DFT results

When Ca₂ZnO₂ClBr (#107) is calculated with r2SCAN meta-GGA, the lowest Γ-point phonon frequency excluding acoustic modes (imaginary reported as negative) is 84.06 cm-1, the mean electronic dielectric constant ε_∞ is 3.622, the directionally averaged long-wavelength refractive index is 1.903 and the signed birefringence (n_ε − n_ω) is -0.002. We ran MACE-MPA-0 (machine-learned potential) on WMoC₂ (#25) and found that its lowest Γ-point phonon frequency excluding acoustic modes (imaginary reported as negative) is 148.8 cm-1. We ran HSE06+D3 on TlCl2Br (Cm) (at 4.5 GPa) and found that its lowest Γ-point phonon frequency excluding acoustic modes (imaginary reported as negative) is 32.34 cm-1. We ran rVV10 on Pd₅SnSe₂ (#139) (+3% biaxial strain in (001), no Poisson relaxation) and found that its lowest Γ-point phonon frequency excluding acoustic modes (imaginary reported as negative) is 58.62 cm-1. We ran AM05 on GePtO₄ (#10) and found that its lowest Γ-point phonon frequency excluding acoustic modes (imaginary reported as negative) is 174.2 cm-1. We ran GGA-PBEsol on Hg₂PbGeP₄ (#82) and found that its lowest Γ-point phonon frequency excluding acoustic modes (imaginary reported as negative) is 35.34 cm-1. When Cs₂NaZnF₆ (#225) (pressurized to 16 GPa) is calculated with GGA-PBEsol, the lowest Γ-point phonon frequency excluding acoustic modes (imaginary reported as negative) is 91.12 cm-1. We ran HSE06 hybrid DFT on Ta₂Ru (#123) and found that its lowest Γ-point phonon frequency excluding acoustic modes (imaginary reported as negative) is 81.76 cm-1. When BaMgAg₂Al₂ (#164) is calculated with GGA-PBEsol, the lowest Γ-point phonon frequency excluding acoustic modes (imaginary reported as negative) is 66.47 cm-1. When herzenbergite (SnS) (pressurized to 1 GPa) is calculated with GGA-PBEsol, the lowest Γ-point phonon frequency excluding acoustic modes (imaginary reported as negative) is 38.45 cm-1, the average κ_L at 300 K is 2.279 W m⁻¹ K⁻¹ and the κ_l,avg (300 K, no isotope scattering) is 2.319 W m⁻¹ K⁻¹. When SnS (Pnma) at ambient pressure is measured, the thermal conductivity is 2.42 W/(m K) (single crystal, 300 K, light flash and DSC). When YRh2Sn (I4/mmm) (+3% shear strain between [110] and [001]) is calculated with PET-OMAD-S (machine-learned potential), the lowest Γ-point phonon frequency excluding acoustic modes (imaginary reported as negative) is 114.8 cm-1. We ran MACE-MPA-0 (machine-learned potential) on ZrNi₃B (#221) and found that its lowest Γ-point phonon frequency excluding acoustic modes (imaginary reported as negative) is -131.6 cm-1. When BeAuVO4 (I-4) (on the lattice of BeAgVO4) is calculated with GGA-PBEsol, the lowest Γ-point phonon frequency excluding acoustic modes (imaginary reported as negative) is -78.25 cm-1. We ran r2SCAN meta-GGA on Al5As2P3 (R3m) (+1.5% biaxial strain in the (0001) plane, other dimensions held) and found that its lowest Γ-point phonon frequency excluding acoustic modes (imaginary reported as negative) is 65.56 cm-1, its mean electronic dielectric constant ε_∞ is 7.733, its directionally averaged long-wavelength refractive index is 2.781 and its signed birefringence (n_ε − n_ω) is -0.020. When Rh₂In₃ (#164) ([0001] axis strained uniaxially by -0.8%) is calculated with r2SCAN meta-GGA, the lowest Γ-point phonon frequency excluding acoustic modes (imaginary reported as negative) is 104.2 cm-1. When AgNi₂Ga (#123) is calculated with HSE06 hybrid DFT, the lowest Γ-point phonon frequency excluding acoustic modes (imaginary reported as negative) is 103.9 cm-1. We ran r2SCAN meta-GGA on WPt3 (I4/mmm) (at 5 GPa) and found that its lowest Γ-point phonon frequency excluding acoustic modes (imaginary reported as negative) is 109.4 cm-1. We ran r2SCAN meta-GGA on NaBiHf₂O₆ (#44) (ε = +2% along [001], all other strain components zero) and found that its lowest Γ-point phonon frequency excluding acoustic modes (imaginary reported as negative) is 30.73 cm-1. When TiIr₇ (#225) (+2% biaxial strain in (001), no Poisson relaxation) is calculated with GGA-PBEsol, the lowest Γ-point phonon frequency excluding acoustic modes (imaginary reported as negative) is 94.66 cm-1. When Cu2CdSiS3Se (Cm) is calculated with MACE-MPA-0 (machine-learned potential), the lowest Γ-point phonon frequency excluding acoustic modes (imaginary reported as negative) is 53.11 cm-1. We ran r2SCAN meta-GGA on K3Sc2AlSb3H3 (R3) (on the lattice of Rb3Sc2AlSb3H3) and found that its lowest Γ-point phonon frequency excluding acoustic modes (imaginary reported as negative) is 32.36 cm-1, its mean electronic dielectric constant ε_∞ is 5.750 and its directionally averaged long-wavelength refractive index is 2.398. We ran r2SCAN meta-GGA on MgAgBi (#129) and found that its lowest Γ-point phonon frequency excluding acoustic modes (imaginary reported as negative) is 29.71 cm-1. When SrSn₂ (#164) is calculated with GGA-PBEsol, the lowest Γ-point phonon frequency excluding acoustic modes (imaginary reported as negative) is 103.0 cm-1. When CaZn₃O₄ (#166) is calculated with GGA-PBEsol, the lowest Γ-point phonon frequency excluding acoustic modes (imaginary reported as negative) is 87.87 cm-1, the mean electronic dielectric constant ε_∞ is 5.001 and the directionally averaged long-wavelength refractive index is 2.236.